First-principles data

Ga2Al4PAs5 (space group P3m1) by MACE-MPA-0 (machine-learned potential) → formation energy from the elements -0.5 eV/atom
Al3As2Sb (space group P3m1), +0.75% uniaxial strain along [1-100] by DFT (PBEsol) → ⟨ε_⊥⟩ -0.186 %
HfRuN2 (space group P3m1) by RPBE (remark: doubtful: the cells may differ in a second way, such as a distortion that only some of them made, so their differences needn't come from the stated change) → electronic DOS in a window of about ±0.2 eV centered on the Fermi energy 0.353 states/eV per atom
Ag2ZnSiSe4 (space group I-4) by r²SCAN+D3(BJ) (remark: doubtful: it includes the strain energy of another functional's geometry) → formation energy from the elements -0.4 eV/atom
Mg2CdZn2Te5 (space group Imm2) by DFT (PBEsol) → harmonic mean of the directional hole effective masses 0.300 mₑ, shear modulus (VRH average) 15.72 GPa, aggregate Young's modulus Y (VRH) 41.95 GPa, VRH Poisson's ratio 0.334, longitudinal wave speed c_L in a polycrystal 3.574 km/s
molybdic oxide (MoO3), 2D slab by DFT (PBEsol) → calculated band gap E_g 1.7 eV
CaMgS2 (space group R-3m) by GW (G₀W₀@PBE) → calculated direct band gap 4.918 eV
Mn2SeTe (space group P2/m), +3% uniaxial strain along [001], other dimensions held by DFT (PBEsol) → magnetization M 0.0 Bohr magnetons per atom
alpha-quartz SiO2 (space group P3221) by DFT (PBE) (remark: without LO-TO splitting) → top zone-centre optical mode 1137 cm-1; vs expt.: highest zone-centre phonon = 1157 cm⁻¹ (1.5 K, infrared reflectivity fit)
ScAlP2 (space group P3m1) by r2SCAN meta-GGA → atomic volume 23 Å^3/atom
alpha-Zr (space group P63/mmc), at 2 GPa by r2SCAN meta-GGA (remark: doubtful) → average v_F 3.814 10⁵ m/s
NbWV2O8 (space group P2/m), +1.5% uniaxial strain along [100] by DFT (PBEsol) → magnetization M 0.3 Bohr magnetons per atom
InGa3Se4 (space group P3m1) by PET-OMat-S+D3(BJ) (machine-learned potential) → lowest Γ-point phonon frequency excluding acoustic modes (imaginary reported as negative) 19.08 cm-1
Y2ScInN4 (space group P2/m) by PET-MAD-S 1.6 (machine-learned potential) (remark: without LO-TO splitting) → top zone-centre optical mode 577 cm-1
Mg2FeNi3O8 (space group R-3m) by PBE+U → atomic volume 11 Å^3/atom
MnFe2Ni9 (space group Cmmm) by DFT (PBEsol) → electronic DOS in a window of about ±0.4 eV centered on the Fermi energy 0.834 states/eV per atom, spin polarization near the Fermi level -33.95 %, maximum local spin moment 3.225 Bohr magnetons
Zr2TiN3 (space group P-3m1), -1% biaxial strain in the (0001) plane by DFT (PBEsol) → electronic DOS in a window of about ±0.2 eV centered on the Fermi energy 0.338 states/eV per atom, ΔE vs. the undeformed cell 3.154 meV per atom, direction-averaged in-plane stress σ_ip (positive for tension) -4.627 GPa
CdI2-type hafnium disulphide, +2% uniaxial strain along [1-100] by r²SCAN+D3(BJ)-ATM → lowest Γ-point phonon frequency excluding acoustic modes (imaginary reported as negative) 150.1 cm-1, average electronic part of the relative permittivity 7.273, orientationally averaged refractive index in the long-wavelength limit 2.697; vs expt.: unstrained HfS2 (CdI2 type, P-3m1): electronic permittivity = 5.3 (in the basal plane, 298 K, infrared reflectance); unstrained HfS2 (P-3m1): refractive index = 2.49
Al3PSb2 (space group I4/mmm) by PET-OMAD-S (machine-learned potential) → atomic volume 21 Å^3/atom
AgCu2Ge (space group F-43m), at 6 GPa by r2SCAN meta-GGA → atomic volume 14 Å^3/atom
molybdenum(IV) sulfide (MoS2), 2D slab, +0.8% biaxial strain in its plane by SevenNet-l3i5 (machine-learned potential) → ΔE vs. the undeformed cell 1.881 meV per atom, mean in-plane stress (σ_xx + σ_yy)/2 (negative in compression) 1.260 N/m
WS3 (space group P6/mmm) by DFT (PBE) → electronic DOS in a window of about ±0.4 eV centered on the Fermi energy 0.542 states/eV per atom
BaPd2P2 (space group I4/mmm), started as I4/mmm by DFT (PBEsol) → electronic DOS in a window of about ±0.2 eV centered on the Fermi energy 0.397 states/eV per atom, shear modulus (VRH average) 51.79 GPa, aggregate Young's modulus Y (VRH) 134.2 GPa, energy relative to the P4/mmm phase 38.04 meV per atom, VRH Poisson's ratio 0.295, longitudinal wave speed c_L in a polycrystal 4.885 km/s
PtCrO2 (space group R-3m) by DFT (PBEsol) (remark: not the ground state; doubtful) → average v_F 5.840 10⁵ m/s
MgMnGe (space group P4/nmm), -1.5% uniaxial strain along [001] by DFT (PBE) → atomic volume 16 Å^3/atom; vs expt.: unstrained MgMnGe (P4/nmm): volume = 17.21 Å³/atom (diffraction)
TiMo2Si2C5 (space group R3m), +1.5% uniaxial strain along [1-100] by SevenNet-0 (machine-learned potential) → atomic volume 12 Å^3/atom
Cd2SeTe (space group R-3m) by DFT (PBEsol) → atomic volume 25 Å^3/atom
VPtSSe3 (space group P3m1), +1.6% biaxial strain in the (0001) plane, other dimensions held by DFT-LDA → electronic DOS in a window of about ±0.2 eV centered on the Fermi energy 0.435 states/eV per atom, spin polarization near the Fermi level 77.13 %, maximum local spin moment 1.334 Bohr magnetons
L11 CuPt, on the lattice of NiPt by DFT (PBEsol) → mean nearest-neighbour distance 2.602 Å, mean bond length between the Cu site and its 12 nearest neighbours 2.640 Å
Sc4AlN5 (space group I4/mmm), -2% uniaxial strain along [100] by SevenNet-l3i5+D3(BJ) (machine-learned potential) → ΔE vs. the undeformed cell 5.094 meV per atom, uniaxial stress (+ tensile, − compressive) -7.692 GPa
O3Br, sheet by r²SCAN+D3(BJ) → calculated band gap E_g 1.3 eV
SrAl2TiO6 (space group I-42m) by SevenNet-0 (machine-learned potential) (remark: without LO-TO splitting) → top zone-centre optical mode 807 cm-1